DFT results

* hexagonal SiMoN2 (P63/mmc, No. 194): SevenNet-0 (machine-learned potential) highest zone-centre vibration of the computed cell 778.2 cm⁻¹
* tetragonal SnPb (P4/mmm, No. 123), superlattice, 1/1 stacking: PBE (remark: doubtful: the k-mesh, or the interpolation on it, may be too coarse) density of states within about 0.4 eV of the Fermi level 0.500 states/eV per atom
* tantalum(IV) sulfide, free-standing 2D crystal: r2SCAN work function 6.03 eV
* WSeTe, free-standing 2D crystal, bilayer, parallel stacking, Te over Se: HSE06@PBE calculated smallest direct gap 1.445 eV
* GaS, sheet, two layers, parallel, S over a hollow: PBE+D3(BJ) lattice constant a 3.606 Å, mean distance to the nearest neighbour 2.356 Å, height between the outermost atoms 12.39 Å, spacing of the two layers' centres 7.728 Å
* monoclinic Pt2NiPdSi4 (Pm, No. 6), superlattice, 2/2 stacking: PBE mean distance from Ni to its 10 nearest neighbours 2.578 Å, mean distance from Pd to its 10 nearest neighbours 2.661 Å
* monoclinic CrMoNi6 (P21/m, No. 11), superlattice, 2/2 stacking: PBE (remark: not the ground state) magnetic moment 0.19 μB/atom
* RbLaZr2O6 (Amm2): PBE volume 14.7 Å³/atom
* MoSeTe, free-standing 2D crystal, 2L, θ = 180°, Te atop Se: PBE+D3(BJ) binding energy of the two layers 0.374 J/m²
* rhombohedral Cu2TaNbO6 (R32, No. 155), superlattice, 2/2 stacking: MACE-MPA-0 (machine-learned potential) volume 11.5 Å³/atom
* orthorhombic Cd2ZnSeSTe (Pmn21, No. 31), superlattice, 2/2 stacking: Stillinger-Weber (force field) shear modulus (Hill average) 30.17 GPa, Young's modulus (Hill average) 77.43 GPa, Poisson's ratio (Hill average) 0.283, longitudinal speed of sound in a polycrystal 4.280 km/s, transverse speed of sound in a polycrystal 2.354 km/s, elastic Debye temperature 260.8 K
* trigonal AlInGa2Sb4 (P3m1, No. 156), superlattice, 1/1 stacking: PET-OMat-S (machine-learned potential) volume 31.7 Å³/atom
* MnP-type PdGe (Pnma): vdW-DF-cx volume 16.1 Å³/atom [observed: volume = 15.75 Å³/atom (diffraction)]
* 2H-copper scandium oxide: optB88-vdW electron effective mass 1.02 m_e
* ScIn2GaN4 (R-3m): optB88-vdW hole mass (harmonic mean over directions) 0.465 m_e
* BiSbTe3, sheet, two layers, turned 180°, Te over Sb: PBE+D3(BJ) binding energy of the two layers 0.425 J/m²